C2H6CdCl2N10 (P21/c): calculated and measured properties

Volume
- calculated, r2SCAN+rVV10: 11.31 Å³/atom
- measured: 11.79 Å³/atom (296 K, diffraction)